Simulation summary

## Sn2Ge2SSe3 in Pm, (001) plane strained biaxially by +1.5%
rVV10 results
mean atomic volume: 26.8 A^3/atom

## Co3Cu2 in C2/m, (100) plane strained biaxially by +1.6%
AM05 results
mean atomic volume: 10.8 A^3/atom

## Ba2ZrTiO6 in P4/mmm, -2% uniaxial strain along [001]
r²SCAN results
mean atomic volume: 13.7 A^3/atom

## Sc2AlN3 in C2/m, -1.5% uniaxial strain along [100]
PET-MAD-S 1.6+D3(BJ) (machine-learned potential) results
mean atomic volume: 10.1 A^3/atom

## diamond cubic Sn, (001) plane strained biaxially by -0.75%
PBEsol results
mean atomic volume: 34.7 A^3/atom
lab value: unstrained Sn (Fd-3m): volume 34.19 Å³/atom (diffraction)

## B2NP in P-3m1, external pressure of 2 GPa
r²SCAN+rVV10 results
mean atomic volume: 10.3 A^3/atom

## H4CoO2Cl2 in Immm
PET-OMat-S (machine-learned potential) results
remark: doubtful: the cell's symmetry or starting geometry may have kept it from a lower structure
mean atomic volume: 13.7 A^3/atom
lab value: H4CoO2Cl2 (C2/m): volume 12.24 Å³/atom (298 K, diffraction)

## B2 BePd in Pm-3m
SevenNet-0 (machine-learned potential) results
mean atomic volume: 11.4 A^3/atom
lab value: volume 11.13 Å³/atom (diffraction)

## cubic Laves phase YAl2
PBEsol results
mean atomic volume: 19.8 A^3/atom

## La2TiRuO6 in P4/mmm
PBEsol results
mean atomic volume: 12.0 A^3/atom

## In4As3Sb in Amm2
PBEsol results
mean atomic volume: 29.8 A^3/atom

## roquesite (CuInS2)
PW91 results
mean atomic volume: 21.8 A^3/atom
lab value: volume 21.20 Å³/atom (diffraction)

## simple cubic Ge in Pm-3m
r²SCAN results
mean atomic volume: 19.2 A^3/atom
lab value: Ge (Fd-3m): volume 22.64 Å³/atom (298 K, diffraction)

## MnCoNi6 in P4/mmm, -1.6% biaxial strain in the (001) plane
SevenNet-0 (machine-learned potential) results
mean atomic volume: 10.9 A^3/atom

## BiIn2GaO6 in R3
PBEsol results
mean atomic volume: 12.6 A^3/atom

## Zn2Ga2C3 in R3m
PBEsol results
mean atomic volume: 12.2 A^3/atom

## B2AsSb in R3m, +2% strain applied along the [0001] axis
PBEsol results
mean atomic volume: 15.9 A^3/atom

## CoIr2Si6 in P-3m1, +2% strain applied along the [1-100] axis
PBE results
mean atomic volume: 14.8 A^3/atom

## Nb2S2TeSe in R3m, (0001) plane strained biaxially by +1.5%
PBE+D3(BJ) results
mean atomic volume: 21.3 A^3/atom

## In2Ga3Sb5 in R3m
PBEsol results
mean atomic volume: 30.9 A^3/atom

## V6BiSb in P-6m2, +3% biaxial strain in the (11-20) plane
PBE results
mean atomic volume: 16.6 A^3/atom

## Pt2S2SeTe in Cm, -2% uniaxial strain along [100]
LDA results
mean atomic volume: 18.9 A^3/atom

## chalcopyrite CuInSe2 in I-42d
r²SCAN results
mean atomic volume: 24.6 A^3/atom
lab value: volume 24.26 Å³/atom (diffraction)

## CoAl in P-6m2
PBEsol results
mean atomic volume: 12.0 A^3/atom

## Mn2PtPd in Pmmm
MACE-MPA-0 (machine-learned potential) results
remark: not the ground state
mean atomic volume: 15.1 A^3/atom

## TiMo in Cmmm, +0.5% uniaxial strain along [010]
EAM (force field) results
remark: doubtful: it relaxed to a cell whose proportions differ from the given one's by over 8%
mean atomic volume: 16.6 A^3/atom

## VCuBr2F in P2/m, external pressure of 10 GPa
PBEsol results
mean atomic volume: 16.8 A^3/atom

## ScPO4 in I-4
LDA results
mean atomic volume: 21.2 A^3/atom
lab value: ScPO4 (I41/amd): volume 10.43 Å³/atom (diffraction)

## CrMoN2 in P-3m1
PET-OMat-S (machine-learned potential) results
mean atomic volume: 9.3 A^3/atom

## Sc2Hf5ZrN2 in Amm2, (100) plane strained biaxially by -1.5%
PBE results
mean atomic volume: 18.3 A^3/atom

## Hf2ZrNbN4 in Cmmm, -1.5% strain applied along the [001] axis
PBEsol results
mean atomic volume: 11.2 A^3/atom

## TiS2 in P-3m1, (0001) plane strained biaxially by +1.5%
LDA results
mean atomic volume: 17.6 A^3/atom
lab value: unstrained TiS2 (P-3m1): volume 19.14 Å³/atom (diffraction)